Simulation summary

cubic SnAgZr6 (space group Pm-3) | WC | atomic volume 21.0 Å³ per atom
alpha-yttrium fluorosulfide (space group P4/nmm) | HSE | elastic modulus C33 179.3 GPa | elastic modulus C44 55.43 GPa | Poisson's ratio (Hill) 0.276 | polycrystalline longitudinal elastic wave velocity vl 6.311 km/s | aggregate shear-wave velocity VS 3.510 km/s | Debye temperature derived from elastic moduli 460.4 K
tetragonal CsGeBr3 (cesium germanium bromide) (space group P4/mmm) | HSE | atomic volume 34.5 Å³ per atom
hexagonal InPd3AuNi (space group P-6m2) | PET-OMat-S (machine-learned potential) | lowest q = 0 optical phonon frequency ν_opt (minus sign if imaginary) -55.02 cm⁻¹
monoclinic Au2N2C2SO (space group Pm), fixed Ag2N2C2SO cell | DSH | calculated Eg (direct) 4.231 eV
rhombohedral Al4AuNi2 (space group R-3m) | EAM (force field) | lowest q = 0 optical phonon frequency ν_opt (minus sign if imaginary) 74.34 cm⁻¹
monoclinic LuY4LaO9 (space group Cm) | r²SCAN | lattice parameter a 13.97 Å | b-axis lattice constant 3.525 Å | c-axis lattice parameter 8.679 Å | theoretical density 6.400 g/cm3 | average distance from each atom to its closest neighbor 2.252 Å | conventional unit cell angle β 99.02 °
CuPdAu7 (space group P-31m) | EAM (force field) | Hill shear modulus 32.85 GPa | E_VRH 92.50 GPa | largest normal-mode wavenumber at the simulation cell's Brillouin-zone center 164.3 cm⁻¹ | energy difference ΔE with respect to the P312 ordered configuration 1.089 meV/atom | Poisson's ratio (Hill) 0.408 | polycrystalline longitudinal elastic wave velocity vl 3.462 km/s
monoclinic ZnCd3Mg2S6 (space group P2/m), under uniaxial strain of -3% in the [001] direction, other dimensions fixed | HSE06@PBE (remark: doubtful: the cell's symmetry or starting geometry may have kept it from a lower structure) | calculated Eg (direct) 1.798 eV
monoclinic HgLi2SiS3Se (space group Cm), Cm ordering, 50% unlike pairs | HSE | atomic volume 21.8 Å³ per atom
tetragonal AlSnMn2 (space group P4/mmm) | HLE17 | electronic density of states near the Fermi level (within about 0.2 eV) 0.615 states/eV per atom | mean Fermi speed 3.836 10⁵ m/s | spin polarization ratio near the Fermi energy -58.42 % | maximum atom-resolved spin moment 3.352 μB
Ba3HfMn2O9 (space group P-3m1), +4.5% shear strain between [0001] and [11-20] | PET-OMat-S (machine-learned potential) | total energy per atom referenced to zero strain 7.156 meV/atom | τ_shear 3.579 GPa
tetragonal Pd2Rb3CsH8 (space group P-4) | SCAN | atomic volume 21.5 Å³ per atom
C13H16Ru (space group P212121), at 4 GPa | HSE06+D3 | calculated band gap 4.19 eV
trigonal TiSn4Se8Te2 (space group P3m1) | v2-sregTM | electronic density of states near the Fermi level (within about 0.4 eV) 0.295 states/eV per atom
Y3As2Bi (space group P-3m1), P3m1 order with 17% unlike pairs | MACE-MPA-0 (machine-learned potential) (remark: doubtful: a label or description may not fit the structure that was computed) | energy relative to the P-3m1 ordering with 33% unlike pairs -0.484 meV/atom
rhombohedral CoFe3Si4 (space group R3) | HSE | magnetic moment per atom 0.60 μB/atom
orthorhombic Cu2MnB4 (space group Immm) | HSE (remark: doubtful: it includes the strain energy of another functional's geometry) | E_form 0.19 eV per atom
tetragonal AuFe2Ta3 (space group P4/mmm), fixed Zr3Fe2Au cell | HSE (remark: doubtful: the cell isn't fully relaxed) | magnetic moment per atom 0.64 μB/atom
orthorhombic NiPd4Co3 (space group Pmm2) | LDA | magnetic moment per atom 0.95 μB/atom
monoclinic Cu2Au8Mn (space group C2/m), biaxially strained by +1.5% in the (100) plane | PET-OMat-S (machine-learned potential) | total energy per atom referenced to zero strain 1.717 meV/atom | average in-plane normal stress (+ tensile, − compressive) 1.041 GPa
monoclinic As8SeS5 (space group C2/m) | r2SCAN+D3(BJ) | average of the 6 shortest interatomic distances from the As site 2.809 Å
trigonal CrBaPO6 (space group P312) | MACE-MPA-0 (machine-learned potential) | Hill shear modulus 37.78 GPa | E_VRH 101.2 GPa | elastic modulus C11 206.0 GPa | elastic modulus C12 109.2 GPa | elastic modulus C13 56.57 GPa | elastic modulus C33 131.8 GPa
orthorhombic Co2InAsP (space group Fmm2) | r²SCAN (remark: doubtful: it includes the strain energy of another functional's geometry) | E_form -0.04 eV per atom
monoclinic Bi3ScSe4Te2 (space group Cm) | PET-OMat-S+D3(BJ) (machine-learned potential) (remark: without LO-TO splitting) | highest optical phonon frequency at Γ 222 cm⁻¹
RuPd2NiSi4 (space group Pm), -1% uniaxial strain along [010] | PET-MAD-S 1.6 (machine-learned potential) | atomic volume 13.6 Å³ per atom
C24H12Cl4N4O2S8 (space group P-1) | rVV10 | atomic volume 12.7 Å³ per atom; vs observed: volume = 13.26 Å³/atom (293 K, diffraction)
tetragonal BiSeO (space group I4/mmm) | HSE | calculated Eg (direct) 1.320 eV
orthorhombic InB3N2P2 (space group Pmm2), biaxially strained by -3% in the (010) plane | mBJ | R(589 nm) 30.02 % | index of refraction at 589 nm 2.992 | imaginary part of the refractive index at 589 nm 1.080 | index of refraction at 193 nm 2.118 | imaginary part of the refractive index at 193 nm 1.051
trigonal CdZnSn2Te4 (space group P3m1), biaxially strained by +2% in the (0001) plane | sX-LDA | calculated Eg (direct) 0.604 eV
hexagonal CdHf4C3 (space group P63/mmc), fixed Ti4CdC3 cell | r²SCAN | average distance from each atom to its closest neighbor 2.247 Å | avg. 1NN shell distance (Hf site) 2.192 Å
orthorhombic GaInO3 (space group Cmc21), biaxially strained by +1% in the (010) plane | rev-vdW-DF2 | me* 0.20 m0